Relaxed structures from a DFT study of S on Ge's site in GeSi (F-43m)

They can include metastable forms and reference structures, such as a clean host or a free molecule. Learned potentials proposed many of the starting structures, and made any amorphous part.

A periodic cell (Ge26SSi27, charge -2), relaxed in r2SCAN with forces of up to 0.22 eV/Å left:
54
Lattice="-8.3202 0 8.3202 0 8.3202 8.3202 -8.3202 8.3202 0" pbc="T T T"
Ge -5.526 2.82 2.795
Ge -8.28 5.546 2.841
Si -6.894 7.034 4.124
Si -9.714 9.739 4.138
Si -4.144 4.234 4.179
Ge -5.512 5.659 5.546
Ge -8.321 8.354 5.535
Ge -8.315 2.8 5.607
Ge -2.778 2.79 5.552
Ge -11.089 5.567 5.552
Si -6.895 4.242 6.906
Si -9.704 6.974 6.936
Si -12.508 9.735 6.934
Si -6.93 9.749 6.928
Si -9.712 12.516 6.929
Si -4.098 7.01 6.96
S -8.818 15.325 7.817
Ge -5.675 2.712 8.313
Ge -11.036 2.798 8.325
Ge -8.319 5.574 8.322
Ge -11.104 8.353 8.323
Ge -5.54 8.359 8.327
Ge -8.321 11.13 8.32
Ge -11.208 13.768 8.346
Ge -13.798 5.545 8.361
Si -15.693 9.575 9.279
Si -9.738 4.244 9.744
Si -12.518 7.035 9.749
Si -6.932 6.971 9.71
Si -9.711 9.749 9.712
Si -4.151 9.77 9.701
Si -12.584 12.386 9.711
Si -6.923 12.51 9.718
Si -9.752 15.094 9.763
Ge -8.336 2.718 10.972
Ge -14.006 8.531 10.956
Ge -5.562 5.532 11.077
Ge -11.097 5.658 11.13
Ge -2.783 8.334 11.075
Ge -8.313 8.36 11.104
Ge -11.113 11.094 11.127
Si -15.248 12.387 12.376
Si -9.681 7.008 12.542
Si -12.436 9.645 12.523
Si -6.938 9.77 12.492
Si -9.702 12.48 12.509
Si -12.491 15.257 12.47
Ge -16.614 13.765 13.749
Ge -13.833 11.092 13.846
Ge -5.565 8.332 13.86
Ge -10.918 8.482 14.043
Si -15.197 15.086 15.204
Si -12.452 12.478 15.258
Si -9.336 9.681 15.626

A periodic cell (Ge26SSi27, charge -1, atomic moments summing to 0.4 μB), relaxed in r2SCAN with forces of up to 0.17 eV/Å left:
54
Lattice="-8.3202 0 8.3202 0 8.3202 8.3202 -8.3202 8.3202 0" pbc="T T T"
Ge -2.686 2.735 0.084
Ge -5.533 2.794 2.789
Ge -11.097 8.318 2.797
Si -6.949 6.997 4.101
Si -9.708 9.746 4.149
Si -4.161 4.222 4.16
Ge -2.784 2.801 5.539
Ge -5.527 5.656 5.514
Ge -13.843 8.316 5.545
Ge -8.331 8.34 5.532
Ge -8.234 2.736 5.637
Ge -11.071 5.514 5.569
Si -6.882 4.256 6.905
Si -9.709 6.957 6.933
Si -4.118 7.014 6.923
Si -12.493 9.744 6.934
Si -6.934 9.725 6.927
Si -9.713 12.507 6.928
S -0.531 7.367 7.787
Ge -5.597 2.791 8.302
Ge -2.872 5.485 8.316
Ge -8.321 5.565 8.321
Ge -11.109 8.339 8.312
Ge -5.544 8.337 8.325
Ge -8.332 11.102 8.309
Ge -5.511 13.826 8.321
Si -15.601 9.772 9.363
Si -12.544 6.999 9.693
Si -6.93 6.952 9.712
Si -9.714 9.725 9.709
Si -4.157 9.719 9.731
Si -12.533 12.437 9.719
Si -6.934 12.474 9.708
Si -9.741 4.258 9.758
Si -9.803 15.129 9.752
Ge -14.05 8.445 10.914
Ge -8.342 2.796 11.044
Ge -11.13 5.658 11.114
Ge -8.316 8.337 11.098
Ge -11.119 11.075 11.111
Ge -8.321 13.827 11.131
Ge -13.868 13.863 11.093
Si -15.242 12.437 12.428
Si -9.718 7.013 12.523
Si -12.504 9.649 12.458
Si -6.909 9.718 12.485
Si -9.7 12.407 12.536
Si -12.46 15.224 12.5
Ge -8.324 5.485 13.766
Ge -13.851 11.076 13.843
Ge -10.97 8.496 13.992
Si -15.21 15.127 15.156
Si -12.426 12.409 15.261
Si -9.215 9.663 15.747

A periodic cell (Ge26SSi27, charge -1, atomic moments summing to 1.2 μB), relaxed in r2SCAN with forces of up to 0.26 eV/Å left:
54
Lattice="-8.3202 0 8.3202 0 8.3202 8.3202 -8.3202 8.3202 0" pbc="T T T"
Ge -5.537 2.786 2.789
Ge -8.314 5.547 2.79
Ge -11.084 8.318 2.776
Si -4.151 4.192 4.169
Si -6.931 6.965 4.15
Si -9.704 9.729 4.154
Ge -11.094 5.553 5.546
Ge -5.537 5.585 5.549
Ge -8.319 8.338 5.548
Ge -8.313 2.784 5.572
Ge -2.765 2.787 5.551
Ge -13.859 8.318 5.561
Si -6.917 4.19 6.933
Si -9.704 6.948 6.935
Si -4.138 6.962 6.944
Si -12.48 9.732 6.935
Si -6.925 9.724 6.942
Si -9.697 12.506 6.942
Ge -11.078 2.79 8.328
Ge -5.544 2.793 8.326
Ge -13.85 5.547 8.329
Ge -8.312 5.561 8.328
Ge -11.091 8.337 8.321
Ge -5.531 8.336 8.335
Ge -8.311 11.11 8.33
Ge -11.092 13.869 8.328
S -8.309 16.205 8.328
Si -9.708 4.19 9.722
Si -12.487 6.964 9.71
Si -6.921 6.95 9.72
Si -9.698 9.724 9.716
Si -4.143 9.733 9.722
Si -15.296 9.752 9.652
Si -12.48 12.492 9.715
Si -6.923 12.505 9.718
Si -9.734 15.222 9.744
Ge -8.313 2.786 11.086
Ge -11.089 5.584 11.105
Ge -8.305 8.336 11.111
Ge -13.896 8.366 11.062
Ge -11.09 11.102 11.105
Ge -13.854 13.876 11.109
Si -9.696 6.963 12.506
Si -12.474 9.714 12.487
Si -6.92 9.729 12.504
Si -15.246 12.487 12.478
Si -9.7 12.486 12.498
Si -12.473 15.289 12.488
Ge -11.053 8.367 13.91
Ge -13.855 11.102 13.872
Ge -16.63 13.869 13.868
Si -15.21 15.22 15.231
Si -9.65 9.745 15.323
Si -12.464 12.49 15.261

A periodic cell (Ge26SSi27, charge -2), relaxed in r2SCAN with forces of up to 0.21 eV/Å left:
54
Lattice="-8.3202 0 8.3202 0 8.3202 8.3202 -8.3202 8.3202 0" pbc="T T T"
Ge -2.791 2.747 0.08
S -8.197 8.166 0.104
Ge -8.316 11.031 2.748
Ge -5.552 2.817 2.783
Ge -5.543 8.298 2.786
Ge -11.14 8.299 2.854
Si -4.145 4.183 4.188
Si -6.944 6.923 4.162
Si -9.723 9.715 4.187
Ge -8.254 2.747 5.546
Ge -13.793 8.306 5.517
Ge -5.542 5.555 5.581
Ge -8.32 8.314 5.56
Ge -2.761 8.251 5.572
Ge -11.057 11.136 5.587
Ge -5.524 11.057 5.577
Si -6.924 4.149 6.948
Si -9.707 6.926 6.94
Si -12.452 9.719 6.928
Si -4.151 6.927 6.979
Si -6.941 9.712 6.958
Si -9.677 12.55 6.976
Ge -8.315 5.532 8.336
Ge -11.084 8.313 8.33
Ge -13.89 11.037 8.331
Ge -8.304 11.118 8.346
Ge -5.547 8.321 8.358
Ge -11.071 13.91 8.406
Si -9.704 4.148 9.725
Si -12.479 6.924 9.71
Si -6.916 6.908 9.739
Si -15.272 9.607 9.679
Si -9.69 9.713 9.711
Si -12.468 12.443 9.73
Si -6.938 12.567 9.716
Si -4.172 9.708 9.776
Si -9.735 15.379 9.795
Ge -11.067 5.552 11.114
Ge -8.294 8.323 11.109
Ge -11.075 11.057 11.126
Ge -13.847 13.827 11.127
Ge -8.374 13.898 11.09
Si -9.672 6.927 12.505
Si -12.457 9.672 12.514
Si -6.877 9.709 12.486
Si -15.244 12.441 12.504
Si -9.675 12.448 12.504
Si -12.453 15.215 12.521
Ge -11.072 13.805 13.898
Ge -16.565 13.914 13.907
Si -10.423 10.44 14.55
Si -12.467 12.451 15.296
Si -15.163 15.382 15.25
Ge -13.875 13.896 16.605

A periodic cell (Ge63SSi64, charge -2), relaxed in r2SCAN with forces of up to 0.13 eV/Å left:
128
Lattice="-11.0936 0 11.0936 0 11.0936 11.0936 -11.0936 11.0936 0" pbc="T T T"
Ge -8.263 8.28 0.046
Ge -2.733 0.01 2.728
Ge -5.53 2.767 2.774
Ge -8.309 5.533 2.784
Ge -11.047 8.281 2.828
Si -9.668 9.759 4.128
Si -12.456 12.499 4.125
Si -4.157 4.174 4.16
Si -6.93 6.946 4.164
Ge -2.775 2.755 5.526
Ge -8.311 8.355 5.534
Ge -11.093 11.095 5.528
Ge -11.095 16.57 5.49
Ge -8.32 2.766 5.564
Ge -11.095 5.543 5.553
Ge -5.542 5.555 5.552
Si -6.934 4.173 6.936
Si -4.147 6.939 6.946
Si -9.7 6.959 6.913
Si -12.478 9.712 6.922
Si -6.907 9.714 6.94
Si -15.263 12.476 6.925
Si -9.7 12.476 6.921
Si -12.487 15.232 6.92
Ge -5.569 2.755 8.319
Ge -13.868 5.547 8.319
Ge -8.309 5.586 8.31
Ge -11.095 8.323 8.315
Ge -5.505 8.348 8.343
Ge -13.873 11.088 8.314
Ge -8.31 11.095 8.32
Ge -11.091 13.853 8.313
Ge -13.866 16.61 8.323
Ge -8.308 16.613 8.308
Ge -8.365 0.01 8.361
Ge -11.111 2.795 8.365
Si -9.679 4.193 9.688
Si -12.479 6.937 9.708
Si -6.912 6.951 9.707
Si -15.264 9.712 9.71
Si -9.701 9.71 9.703
Si -4.101 9.742 9.724
Si -18.062 12.498 9.733
Si -12.484 12.477 9.703
Si -6.918 12.481 9.708
Si -15.268 15.232 9.701
Si -9.706 15.245 9.704
Si -12.486 18.014 9.701
S -11.592 20.928 10.59
Ge -8.428 2.72 11.12
Ge -13.825 2.795 11.076
Ge -16.635 5.543 11.092
Ge -11.092 5.545 11.096
Ge -13.871 8.323 11.093
Ge -8.315 8.322 11.097
Ge -16.658 11.094 11.095
Ge -11.094 11.089 11.093
Ge -5.53 11.094 11.1
Ge -13.873 13.854 11.096
Ge -8.313 13.861 11.095
Ge -16.697 16.57 11.092
Ge -11.096 16.63 11.09
Ge -13.961 19.304 11.119
Si -21.17 12.33 12.115
Si -12.5 4.193 12.507
Si -9.703 6.934 12.483
Si -15.275 6.959 12.487
Si -12.484 9.709 12.486
Si -6.925 9.711 12.483
Si -18.059 9.76 12.519
Si -15.264 12.476 12.487
Si -9.705 12.479 12.481
Si -4.134 12.51 12.455
Si -18.088 15.188 12.469
Si -12.482 15.245 12.48
Si -6.923 15.25 12.484
Si -15.335 17.942 12.497
Si -9.7 18.003 12.486
Si -12.5 20.616 12.522
Ge -19.551 11.229 13.73
Ge -11.068 2.723 13.761
Ge -13.877 5.586 13.878
Ge -11.09 8.322 13.872
Ge -16.653 8.355 13.877
Ge -13.866 11.095 13.878
Ge -8.315 11.093 13.871
Ge -16.665 13.847 13.876
Ge -11.092 13.861 13.873
Ge -19.416 16.621 13.864
Ge -13.878 16.614 13.878
Ge -16.647 19.398 13.872
Si -18.058 12.425 15.222
Si -20.812 15.189 15.192
Si -15.234 20.807 15.224
Si -12.48 6.95 15.275
Si -15.247 9.713 15.28
Si -9.703 9.71 15.261
Si -12.478 12.482 15.269
Si -6.929 12.484 15.258
Si -15.255 15.219 15.267
Si -9.703 15.25 15.264
Si -18.026 18.015 15.254
Si -12.486 18.013 15.263
Ge -19.404 13.847 16.614
Ge -16.639 16.622 16.641
Ge -19.408 19.397 16.633
Ge -13.871 19.414 16.635
Ge -16.644 22.171 16.636
Ge -13.843 8.347 16.681
Ge -16.62 11.12 16.66
Ge -11.086 11.094 16.657
Ge -13.863 13.852 16.675
Si -20.783 17.941 17.944
Si -18.013 15.218 18.024
Si -12.466 15.253 18.04
Si -15.259 18.026 18.022
Si -18.057 20.807 18.046
Si -12.463 9.741 18.086
Si -15.181 12.436 18.1
Si -9.733 12.509 18.054
Ge -22.162 19.301 19.317
Ge -16.606 13.852 19.418
Ge -16.646 19.414 19.41
Ge -13.702 11.21 19.579
Si -15.241 15.254 20.815
Si -18.017 18.012 20.795
Si -20.756 20.612 20.777
Si -12.16 12.474 21.122

A periodic cell (Ge63SSi64, charge -1, atomic moments summing to 0.4 μB), relaxed in r2SCAN with forces of up to 0.18 eV/Å left:
128
Lattice="-11.0936 0 11.0936 0 11.0936 11.0936 -11.0936 11.0936 0" pbc="T T T"
Ge -8.293 8.304 0.051
Ge -13.795 11.105 2.728
Ge -5.526 2.765 2.779
Ge -8.301 5.528 2.792
Ge -11.042 8.305 2.799
Si -9.674 9.753 4.14
Si -12.44 12.511 4.135
Si -4.151 4.172 4.162
Si -6.927 6.946 4.166
Ge -0.003 5.518 5.521
Ge -11.093 5.551 5.547
Ge -13.859 8.327 5.547
Ge -8.319 8.34 5.54
Ge -11.09 11.098 5.536
Ge -13.862 13.853 5.531
Ge -8.313 2.765 5.568
Ge -5.542 5.551 5.552
Si -6.932 4.171 6.943
Si -9.702 6.947 6.927
Si -4.153 6.941 6.94
Si -12.472 9.718 6.933
Si -6.921 9.712 6.934
Si -15.258 12.481 6.929
Si -9.7 12.485 6.927
Si -12.483 15.244 6.922
Ge -11.092 19.327 8.246
Ge -11.072 2.807 8.338
Ge -13.861 5.554 8.325
Ge -8.318 5.565 8.324
Ge -16.64 8.327 8.326
Ge -11.089 8.326 8.321
Ge -5.53 8.336 8.331
Ge -13.868 11.096 8.319
Ge -8.312 11.097 8.32
Ge -16.655 13.853 8.325
Ge -11.092 13.864 8.315
Ge -13.871 16.616 8.316
Ge -19.459 11.106 8.393
Si -9.67 4.171 9.728
Si -12.473 6.941 9.714
Si -6.923 6.945 9.707
Si -15.255 9.718 9.714
Si -9.701 9.715 9.709
Si -4.136 9.726 9.711
Si -18.052 12.511 9.748
Si -12.48 12.485 9.708
Si -6.924 12.485 9.711
Si -15.264 15.243 9.703
Si -9.705 15.254 9.706
Si -12.49 18.01 9.696
S -0.501 10.197 10.591
Ge -13.851 2.81 11.116
Ge -11.089 5.546 11.098
Ge -5.572 5.517 11.09
Ge -16.64 5.552 11.094
Ge -13.865 8.326 11.097
Ge -8.315 8.325 11.098
Ge -16.65 11.098 11.097
Ge -11.09 11.098 11.097
Ge -5.534 11.095 11.098
Ge -13.871 13.864 11.096
Ge -8.313 13.869 11.097
Ge -11.095 16.638 11.092
Ge -13.94 19.327 11.094
Ge -19.46 13.844 11.167
Si -21.011 12.38 12.271
Si -12.46 4.173 12.517
Si -15.259 6.948 12.484
Si -9.701 6.936 12.485
Si -12.478 9.715 12.486
Si -6.927 9.715 12.484
Si -18.047 9.754 12.514
Si -15.26 12.484 12.487
Si -9.702 12.488 12.485
Si -4.137 12.487 12.473
Si -18.043 15.245 12.476
Si -6.917 15.248 12.487
Si -12.481 15.254 12.482
Si -15.308 17.979 12.49
Si -9.691 17.996 12.495
Si -12.496 20.635 12.467
Ge -19.496 11.199 13.784
Ge -22.115 13.845 13.821
Ge -13.864 5.566 13.87
Ge -16.646 8.341 13.868
Ge -11.089 8.324 13.872
Ge -13.867 11.097 13.875
Ge -8.313 11.099 13.873
Ge -16.651 13.869 13.873
Ge -11.09 13.87 13.874
Ge -19.404 16.643 13.876
Ge -13.871 16.636 13.873
Ge -16.635 19.415 13.871
Si -18.047 12.464 15.232
Si -20.805 15.246 15.236
Si -15.217 20.812 15.226
Si -12.48 6.946 15.264
Si -15.253 9.714 15.266
Si -9.702 9.714 15.259
Si -12.476 12.484 15.263
Si -6.924 12.484 15.263
Si -15.251 15.246 15.263
Si -9.699 15.248 15.27
Si -18.019 18.04 15.261
Si -12.478 18.034 15.252
Ge -16.643 11.107 16.638
Ge -19.407 13.869 16.628
Ge -16.636 16.64 16.645
Ge -19.41 19.414 16.645
Ge -16.639 22.173 16.642
Ge -13.856 8.336 16.657
Ge -11.089 11.094 16.651
Ge -13.861 13.865 16.656
Si -15.243 12.472 18.038
Si -9.715 12.486 18.049
Si -18.017 15.245 18.029
Si -12.473 15.261 18.036
Si -20.79 17.978 17.973
Si -15.251 18.037 18.028
Si -12.475 9.725 18.051
Si -18.055 20.812 18.063
Ge -13.832 11.153 19.448
Ge -16.624 13.865 19.419
Ge -19.407 16.634 19.409
Si -15.245 15.262 20.807
Si -18.028 18.033 20.802
Si -20.812 20.634 20.785
Si -12.429 12.558 20.855

A periodic cell (Ge63SSi64, charge -2), relaxed in r2SCAN:
128
Lattice="-11.0936 0 11.0936 0 11.0936 11.0936 -11.0936 11.0936 0" pbc="T T T"
Ge -8.29 8.297 0.059
Ge -2.712 0.012 2.71
Ge -5.526 2.762 2.768
Ge -8.307 5.524 2.787
Ge -11.034 8.3 2.803
Si -9.657 9.745 4.139
Si -12.446 12.494 4.121
Si -4.152 4.163 4.158
Si -6.928 6.935 4.165
Ge -11.096 5.559 5.54
Ge -8.311 8.341 5.541
Ge -11.088 11.093 5.526
Ge -13.864 13.84 5.523
Ge -11.093 16.578 5.496
Ge -8.325 2.761 5.569
Ge -5.541 5.545 5.552
Ge -2.756 8.335 5.58
Si -6.935 4.163 6.941
Si -9.698 6.944 6.922
Si -4.149 6.924 6.944
Si -12.475 9.712 6.922
Si -6.906 9.704 6.938
Si -15.261 12.472 6.925
Si -9.698 12.473 6.92
Si -12.484 15.226 6.914
Ge -11.075 19.299 8.232
Ge -11.127 2.808 8.343
Ge -8.316 5.566 8.325
Ge -11.094 8.323 8.314
Ge -5.512 8.336 8.338
Ge -13.871 11.089 8.316
Ge -8.309 11.092 8.317
Ge -16.663 13.842 8.322
Ge -11.09 13.854 8.312
Ge -13.868 16.6 8.319
Ge -8.31 16.622 8.314
Ge -8.384 0.013 8.38
Si -9.689 4.168 9.701
Si -12.479 6.936 9.707
Si -6.916 6.939 9.708
Si -15.266 9.713 9.712
Si -9.701 9.705 9.703
Si -4.106 9.724 9.717
Si -18.066 12.496 9.739
Si -12.481 12.474 9.705
Si -6.916 12.476 9.705
Si -15.271 15.226 9.703
Si -9.704 15.24 9.705
Si -12.489 17.997 9.697
S -11.629 21.064 10.555
Ge -13.841 2.804 11.06
Ge -11.096 5.542 11.092
Ge -16.644 5.557 11.09
Ge -13.873 8.324 11.093
Ge -8.315 8.321 11.095
Ge -16.663 11.093 11.098
Ge -11.092 11.089 11.095
Ge -5.526 11.094 11.094
Ge -19.512 13.815 11.143
Ge -13.876 13.851 11.098
Ge -8.312 13.857 11.093
Ge -16.691 16.578 11.095
Ge -11.098 16.624 11.091
Ge -13.955 19.299 11.113
Si -21.075 12.305 12.208
Si -4.128 12.504 12.448
Si -12.486 4.168 12.496
Si -15.266 6.946 12.488
Si -9.708 6.932 12.479
Si -18.051 9.746 12.529
Si -12.484 9.706 12.485
Si -6.924 9.711 12.477
Si -15.268 12.472 12.489
Si -9.702 12.474 12.484
Si -18.081 15.201 12.472
Si -12.483 15.239 12.483
Si -6.92 15.243 12.481
Si -15.325 17.944 12.494
Si -9.699 17.989 12.488
Si -12.489 20.621 12.489
Ge -19.499 11.211 13.786
Ge -22.138 13.817 13.771
Ge -13.864 5.566 13.871
Ge -16.647 8.343 13.876
Ge -11.092 8.321 13.873
Ge -13.87 11.092 13.878
Ge -8.313 11.091 13.874
Ge -16.659 13.86 13.877
Ge -11.093 13.857 13.875
Ge -19.414 16.635 13.866
Ge -13.873 16.623 13.878
Ge -16.64 19.408 13.867
Si -20.807 15.201 15.201
Si -12.476 18.032 15.245
Si -15.227 20.81 15.217
Si -12.479 6.938 15.269
Si -15.248 9.704 15.281
Si -9.71 9.711 15.263
Si -18.027 12.443 15.252
Si -12.482 12.476 15.27
Si -6.929 12.486 15.257
Si -15.256 15.233 15.266
Si -9.704 15.243 15.266
Si -18.027 18.03 15.253
Ge -19.403 13.859 16.622
Ge -16.642 16.64 16.64
Ge -19.414 19.408 16.64
Ge -13.868 19.422 16.629
Ge -16.646 22.172 16.635
Ge -16.609 11.114 16.672
Ge -11.096 11.093 16.661
Ge -13.869 13.86 16.665
Si -18.016 15.232 18.024
Si -12.475 15.27 18.016
Si -20.786 17.944 17.954
Si -15.259 18.038 18.022
Si -12.471 9.723 18.079
Si -15.186 12.444 18.094
Si -9.741 12.504 18.057
Si -18.064 20.811 18.052
Ge -16.616 13.859 19.411
Ge -13.873 16.648 19.408
Ge -16.653 19.423 19.413
Ge -13.721 11.19 19.559
Si -15.261 15.265 20.805
Si -18.034 18.03 20.803
Si -20.789 20.619 20.788
Si -12.215 12.503 21.059

A periodic cell (Ge63SSi64, charge -1, atomic moments summing to 0.3 μB), relaxed in r2SCAN:
128
Lattice="-11.0936 0 11.0936 0 11.0936 11.0936 -11.0936 11.0936 0" pbc="T T T"
Ge -2.734 2.759 0.027
Ge -8.335 8.352 0.033
Ge -13.814 11.11 2.741
Ge -5.54 2.772 2.776
Ge -8.316 5.542 2.777
Ge -11.061 8.349 2.759
Ge -5.554 8.323 2.768
Si -9.672 9.74 4.143
Si -12.439 12.502 4.14
Si -4.152 4.157 4.164
Si -6.933 6.934 4.162
Ge -5.548 5.542 5.548
Ge -11.094 5.55 5.549
Ge -13.858 8.323 5.546
Ge -8.327 8.323 5.541
Ge -2.782 8.31 5.534
Ge -11.085 11.093 5.539
Ge -5.548 11.096 5.547
Ge -13.858 13.851 5.538
Ge -11.09 16.633 5.546
Ge -8.317 2.772 5.551
Ge -16.635 11.087 5.55
Si -6.93 4.155 6.942
Si -9.702 6.931 6.936
Si -4.161 6.926 6.934
Si -12.47 9.709 6.933
Si -6.934 9.705 6.925
Si -15.25 12.478 6.936
Si -9.699 12.481 6.929
Si -12.478 15.243 6.926
Ge -13.858 5.543 8.329
Ge -8.326 5.536 8.329
Ge -16.641 8.325 8.33
Ge -11.091 8.318 8.323
Ge -5.56 8.312 8.313
Ge -0.023 8.267 8.271
Ge -13.864 11.09 8.323
Ge -8.318 11.091 8.319
Ge -2.815 11.078 8.278
Ge -16.649 13.851 8.331
Ge -11.09 13.864 8.319
Ge -5.538 13.866 8.328
Ge -13.874 16.617 8.312
Ge -8.319 16.646 8.328
Ge -8.351 0.018 8.37
Ge -11.064 2.76 8.356
Si -9.674 4.142 9.748
Si -12.471 6.929 9.716
Si -6.934 6.924 9.708
Si -15.253 9.71 9.717
Si -9.702 9.704 9.708
Si -4.171 9.694 9.695
Si -18.047 12.503 9.748
Si -12.477 12.48 9.708
Si -6.93 12.476 9.706
Si -15.26 15.244 9.709
Si -9.705 15.25 9.709
Si -12.492 18.003 9.695
S -0.442 10.636 10.652
Ge -16.637 5.549 11.093
Ge -11.086 5.538 11.101
Ge -13.864 8.318 11.097
Ge -8.318 8.316 11.096
Ge -2.822 8.266 11.073
Ge -16.649 11.094 11.101
Ge -11.091 11.091 11.095
Ge -5.544 11.087 11.091
Ge -13.868 13.863 11.096
Ge -8.316 13.864 11.095
Ge -16.644 16.633 11.097
Ge -11.095 16.637 11.093
Ge -19.426 13.853 11.184
Si -20.872 12.409 12.414
Si -12.526 20.714 12.434
Si -12.439 4.141 12.513
Si -15.251 6.931 12.486
Si -9.699 6.928 12.488
Si -18.044 9.742 12.516
Si -12.478 9.704 12.485
Si -6.929 9.703 12.483
Si -15.257 12.481 12.487
Si -9.704 12.479 12.483
Si -4.156 12.475 12.478
Si -18.017 15.26 12.484
Si -12.479 15.25 12.482
Si -6.927 15.251 12.481
Si -15.269 18.005 12.483
Si -9.704 18.018 12.483
Ge -13.858 5.537 13.862
Ge -11.092 8.316 13.87
Ge -13.869 11.091 13.87
Ge -8.317 11.092 13.87
Ge -19.425 11.18 13.857
Ge -22.097 13.855 13.859
Ge -16.637 13.876 13.879
Ge -11.092 13.864 13.871
Ge -19.401 16.642 13.88
Ge -13.861 16.645 13.869
Ge -16.628 19.416 13.869
Si -12.468 18.046 15.237
Si -15.222 20.806 15.233
Si -12.478 6.923 15.254
Si -15.261 9.704 15.252
Si -9.704 9.702 15.257
Si -18.015 12.481 15.265
Si -12.481 12.478 15.257
Si -6.928 12.477 15.257
Si -20.795 15.262 15.267
Si -15.24 15.257 15.262
Si -9.706 15.252 15.258
Si -18.019 18.039 15.262
Ge -11.095 11.088 16.642
Ge -19.401 13.876 16.646
Ge -16.634 16.644 16.646
Ge -13.859 13.868 16.651
Ge -19.413 19.417 16.653
Si -12.493 9.694 18.012
Si -15.267 12.483 18.013
Si -9.707 12.476 18.028
Si -12.466 15.239 18.049
Si -18.018 15.258 18.041
Si -20.797 18.006 18.012
Si -15.247 18.028 18.034
Si -18.046 20.807 18.057
Si -12.546 12.471 20.726
Si -20.842 20.716 20.747
Si -15.23 15.237 20.811
Si -18.043 18.047 20.812

A periodic cell (Ge26SSi27, charge -1, atomic moments summing to 0.4 μB), relaxed in r2SCAN with forces of up to 0.18 eV/Å left:
54
Lattice="-8.3202 0 8.3202 0 8.3202 8.3202 -8.3202 8.3202 0" pbc="T T T"
Ge -2.796 2.764 0.042
S -8.249 8.218 0.045
Ge -0.003 2.729 2.731
Ge -5.543 8.286 2.746
Ge -5.534 2.776 2.761
Si -6.926 6.914 4.134
Si -4.139 4.162 4.15
Si -9.705 9.694 4.151
Ge -8.26 2.765 5.498
Ge -5.529 5.539 5.542
Ge -8.307 8.3 5.528
Ge -2.771 8.265 5.523
Ge -11.066 11.1 5.542
Ge -5.523 11.06 5.542
Si -6.927 4.151 6.906
Si -9.704 6.924 6.908
Si -4.15 6.929 6.926
Si -12.456 9.697 6.907
Si -6.93 9.7 6.92
Si -9.685 12.502 6.932
Ge -5.562 2.73 8.286
Ge -8.315 5.53 8.298
Ge -11.081 8.302 8.306
Ge -5.54 8.312 8.318
Ge -8.299 11.094 8.309
Ge -11.073 13.888 8.328
Si -9.705 4.15 9.688
Si -12.475 6.912 9.684
Si -6.917 6.908 9.695
Si -15.269 9.621 9.66
Si -9.688 9.702 9.681
Si -4.158 9.696 9.724
Si -12.462 12.449 9.702
Si -6.921 12.512 9.691
Si -9.688 15.309 9.732
Ge -11.067 5.542 11.083
Ge -8.296 8.31 11.073
Ge -11.07 11.057 11.088
Ge -13.845 13.839 11.087
Ge -8.323 13.872 11.058
Ge -11.101 16.615 11.103
Si -9.684 6.929 12.467
Si -12.471 9.678 12.463
Si -6.894 9.698 12.457
Si -15.232 12.452 12.473
Si -9.685 12.46 12.462
Si -12.455 15.224 12.483
Ge -13.831 16.622 13.835
Ge -11.072 13.819 13.859
Ge -16.607 13.886 13.866
Si -10.429 10.453 14.511
Si -12.466 12.46 15.249
Si -15.2 15.311 15.247
Ge -13.875 13.871 16.607

A periodic cell (Ge26SSi27, charge -1, atomic moments summing to 0.4 μB), relaxed in r2SCAN with forces of up to 0.25 eV/Å left:
54
Lattice="-8.3202 0 8.3202 0 8.3202 8.3202 -8.3202 8.3202 0" pbc="T T T"
Ge -11.124 8.319 2.828
Si -4.144 4.163 4.142
Si -6.945 6.917 4.127
Si -9.694 9.72 4.159
Ge -5.557 5.526 5.521
Ge -13.763 8.303 5.481
Ge -8.315 8.302 5.532
Ge -2.777 8.261 5.523
Ge -11.052 11.126 5.55
Ge -5.531 11.057 5.529
Si -6.906 4.126 6.927
Si -9.69 6.903 6.917
Si -4.167 6.898 6.927
Si -12.439 9.715 6.906
Si -6.923 9.69 6.925
Si -9.67 12.536 6.938
S -8.516 16.297 8.18
Ge -8.303 5.508 8.307
Ge -11.073 8.3 8.295
Ge -5.535 8.297 8.318
Ge -13.844 11.05 8.312
Ge -2.719 11.014 8.338
Ge -8.306 11.092 8.303
Ge -11.106 13.851 8.34
Si -15.291 9.692 9.617
Si -9.683 4.13 9.707
Si -12.475 6.916 9.67
Si -6.914 6.902 9.701
Si -9.684 9.691 9.688
Si -4.164 9.695 9.725
Si -12.475 12.439 9.695
Si -6.932 12.517 9.676
Si -9.849 15.271 9.771
Ge -13.897 8.294 11.031
Ge -11.077 5.535 11.063
Ge -8.292 8.302 11.081
Ge -16.603 11.052 11.074
Ge -11.084 11.052 11.083
Ge -5.553 11.113 11.068
Ge -13.847 13.822 11.084
Ge -8.365 13.863 11.076
Si -9.677 6.908 12.462
Si -12.486 9.665 12.451
Si -6.882 9.686 12.463
Si -9.681 12.407 12.493
Si -15.24 12.452 12.468
Si -12.446 15.204 12.467
Ge -8.28 10.995 13.911
Ge -11.068 13.808 13.859
Ge -16.575 13.877 13.854
Si -15.139 15.301 15.126
Si -12.442 12.415 15.249
Si -9.683 9.587 15.283
Ge -13.846 13.863 16.571
